DFT results

Compound; Symmetry; System; Method; Remark; Result; measured
CuBe₂GaS₄; I4̄; temperature: 300, bands: hse06, carriers: holes, doping: 19; perturbation theory (r2SCAN); -; electronic permittivity, as AMSET was given it 5.9; -
CsYSe₄; P4/nbm; -; hybrid DFT (HSE06); -; calculated band gap 1.26 eV; -
Li₈HfO₆; R3̄; -; hybrid DFT (HSE06); -; formation energy -2.29 eV per atom; -
cubic double perovskite Sr₂AlSbO₆; -; -; HSE06 with spin-orbit coupling; -; "excess of the least direct gap over the band gap by HSE06 with spin-orbit coupling 0.00 eV; narrowing of HSE06's band gap by spin-orbit coupling 0.00 eV"; -
silica; C2/m; -; r2SCAN+rVV10; without LO-TO splitting; highest zone-center phonon 1198 cm⁻¹; SiO2 (rutile (stishovite), P42/mnm): highest zone-centre phonon = 967 cm⁻¹ (Raman scattering)
Lu₂Ir₂Ge; Immm; -; r2SCAN+rVV10; -; "density 14.18 g/cm³; energy above competing phases 92 meV/atom; cohesive energy 6.61 eV/atom; states at Fermi level 0.53 per eV per atom"; -
Li2TiHg3; P4/mmm; -; DFT (r2SCAN); the magnetic order is undecided; "largest atomic moment 1.04 μB; magnetisation 0.14 T; size of the spin polarisation at Fermi level 3 %; lead of parallel spins over the best other order 3.1 meV per magnetic atom"; -
ScTaS₄; P2; -; r2SCAN+rVV10; -; formation energy -1.53 eV per atom; -
Cs3BaF5; Amm2; -; DFT (r2SCAN); -; volume 25.6 Å³ per atom; -
GdHfH₄; P4/mmm; -; DFT (r2SCAN); -; "highest vibration at Γ, without the longitudinal shift 1301 cm⁻¹; lowest optical vibration 118 cm⁻¹; frequency of H in step with its own copies 1129 cm⁻¹"; -
Li₅Mg₃Pd₅Ge₅; R3m; -; DFT (PBEsol); -; volume 15.3 Å³ per atom; -
TiNb₂B₄; Immm; -; DFT (r2SCAN); -; volume 10.2 Å³ per atom; -